Benchmark for akimotoite (MgSiO3) (R-3)

Lattice constant c: experiment: 13.52 Å (ilmenite); 13.55 Å (akimotoite (ilmenite type), 298 K) | calculated: PBE0 13.56 Å; GGA-PBE 13.72 Å; optB88-vdW 13.63 Å; RPBE 13.87 Å; revTPSS 13.62 Å; LDA 13.43 Å; vdW-DF2 13.81 Å; r2SCAN+D3(BJ) 13.47 Å; HSE 13.56 Å; GGA-PBEsol 13.58 Å; rVV10 13.7 Å; r2SCAN+D3 13.5 Å; SCAN 13.51 Å; r²SCAN 13.54 Å
Formation energy: experiment: -1490 kJ/mol, or -3.0875 eV/atom (formation enthalpy, ilmenite, 298 K); -1486.6 kJ/mol, or -3.0815 eV/atom (formation enthalpy, ilmenite, 298 K); -1509 kJ/mol, or -3.128 eV/atom (formation enthalpy, akimotoite, 298 K) | calculated: MS2 -2.899 eV/atom; r²SCAN -2.96 eV/atom; LDA -3.157 eV/atom; PBE+D3(BJ) -2.838 eV/atom; LAK -2.902 eV/atom; r2SCAN+D3 -3.02 eV/atom; RPBE -2.484 eV/atom; r2SCAN+D4 -3.016 eV/atom; SevenNet-0 (machine-learned potential) -2.726 eV/atom; GGA-PBEsol -2.868 eV/atom; GGA-PBE -2.683 eV/atom; PBE0 -2.834 eV/atom; r2SCAN0 -3.025 eV/atom; r2SCAN+U -3.048 eV/atom
C33: experiment: 382 GPa (ilmenite structure, 298 K); 368 GPa (single crystal, Brillouin spectroscopy at room conditions) | calculated: r2SCAN+D4 383 GPa; MACE-MPA-0 (machine-learned potential) 338 GPa; RPBE 316 GPa; optB88-vdW 349 GPa; HSE 375 GPa; r²SCAN 377 GPa; PBE0 375 GPa; LDA 372 GPa; GGA-PBE 334.3 GPa; r2SCAN+rVV10 382 GPa; PET-MAD-S 1.6 (machine-learned potential) 373.6 GPa; vdW-DF-cx 344 GPa; GGA-PBEsol 352.1 GPa; rVV10 338 GPa
C13: experiment: 70 GPa (ilmenite, single crystal); 78 GPa (single crystal, Brillouin spectroscopy at room conditions) | calculated: PBE0 80.6 GPa; BLYP 60.9 GPa; PBE+D3 77.3 GPa; GGA-PBEsol 80.2 GPa; rev-vdW-DF2 75.2 GPa; SCAN 83.8 GPa; HSE 80.5 GPa; B3LYP 72 GPa; LDA 88.28 GPa; revPBE 61.1 GPa; rigid-ion Morse (force field) 81.88 GPa; AM05 73.7 GPa; BEEF-vdW 68.8 GPa; r²SCAN 80.8 GPa
Volume: experiment: 8.75 Å³/atom (diffraction) | calculated: GGA-PBE 9.06 Å³/atom; r2SCAN+rVV10 8.709 Å³/atom; PET-MAD-S 1.6 (machine-learned potential) 8.761 Å³/atom; rigid-ion Morse (force field) 9.257 Å³/atom; PET-OMAD-S (machine-learned potential) 8.849 Å³/atom; LDA 8.588 Å³/atom; rVV10 9.11 Å³/atom; optB86b-vdW 8.92 Å³/atom; r²SCAN 8.76 Å³/atom; PBE+D3 8.85 Å³/atom; SOGGA 8.804 Å³/atom; GGA-PBEsol 8.835 Å³/atom; HSE 8.74 Å³/atom; PBE0 8.74 Å³/atom
C66: experiment: 152 GPa (ilmenite, single crystal) | calculated: PBE0 156 GPa; r²SCAN 156 GPa; GGA-PBE 139 GPa; MS2 156 GPa; HSE 156 GPa; LDA 153 GPa; SCAN 159 GPa; HSE06+D3 163 GPa; vdW-DF-cx 144 GPa; vdW-DF2 133 GPa; rVV10 138 GPa; revTPSS 146 GPa; GGA-PBEsol 144 GPa; BEEF-vdW 144 GPa